{"compound": "cubic Cs2PbCl6", "space_group": "Fm-3m, cubic", "system": "biaxial ε∥ = -2.4%, (001) plane", "method": "HSE06 hybrid DFT", "calculated E_gap [eV]": 2.38}
{"compound": "tetragonal ordered In0.5Al0.5P", "space_group": "P-4m2, tetragonal", "system": "cell parameters taken from GaAlP2", "method": "AM05", "calculated E_gap [eV]": 1.20, "measured": "In0.5Al0.5P (alloy, F-43m): smallest direct gap = 2.61 eV (film, 6e+17 carriers per cm³, p-type cladding layer in laser structure, photoreflectance)"}
{"compound": "LaScO3", "space_group": "P-6m2", "method": "DFT (PBEsol)", "calculated E_gap [eV]": 1.47, "measured": "LaScO3 (Pnma): band gap = 6.0 eV (onset of optical conductivity)"}
{"compound": "tetragonal WCSi", "space_group": "I4mm, tetragonal", "method": "AM05", "calculated E_gap [eV]": 0.00}
{"compound": "zinc-blende CdTe", "space_group": "F-43m, cubic", "method": "HSE03", "calculated E_gap [eV]": 1.28, "measured": "band gap = 1.5 eV (zinc blende)"}
{"compound": "Ba", "space_group": "I4/mmm", "method": "DFT (PBE)", "calculated E_gap [eV]": 0.00, "measured": "Ba (bcc, Im-3m): band gap = 0 eV (a metal, no gap)"}
{"compound": "cubic LiBr", "space_group": "Fm-3m, cubic", "system": "cell parameters taken from LiCl", "method": "HSE06@PBE", "calculated E_gap [eV]": 6.88, "measured": "unstrained LiBr (NaCl structure, Fm-3m): band gap = 7.6 eV"}
{"compound": "PdRuGe", "space_group": "F-43m", "method": "WC", "calculated E_gap [eV]": 0.00}
{"compound": "cubic Li3Sb", "space_group": "Fm-3m, cubic", "system": "pressure: 3 GPa", "method": "DFT (PBE)", "calculated E_gap [eV]": 0.74, "measured": "Li3Sb (β, Fm-3m) at ambient pressure: band gap = 1.25 eV"}
{"compound": "Sr2HgN2", "space_group": "I4/mmm", "method": "DFT (PBEsol)", "calculated E_gap [eV]": 0.21}
{"compound": "cubic Na2S", "system": "biaxial ε∥ = +1%, (001) plane", "method": "AM05", "calculated E_gap [eV]": 2.52}
{"compound": "trigonal B2NP", "space_group": "P3m1, trigonal", "system": "+2.4% [1-100] uniaxial strain", "method": "GW (G0W0@PBE)", "calculated E_gap [eV]": 1.08}
{"compound": "trigonal TiMoC", "space_group": "P3m1, trigonal", "method": "PW91", "calculated E_gap [eV]": 0.00}
{"compound": "CuAu-ordered Ga0.5Al0.5N", "method": "HSE06 hybrid DFT", "calculated E_gap [eV]": 4.18}
{"compound": "WTe2", "space_group": "R3m", "method": "HSE06@PBE", "calculated E_gap [eV]": 1.24, "measured": "WTe2 (1T', 6-layer polytype): band gap = 0.06 eV (quantum spin Hall monolayer on bilayer graphene/6H-SiC, scanning tunneling spectroscopy)"}
{"compound": "zinc-blende BP", "method": "HSE06 hybrid DFT", "calculated E_gap [eV]": 1.97, "measured": "band gap = 2.0 eV (zinc blende)"}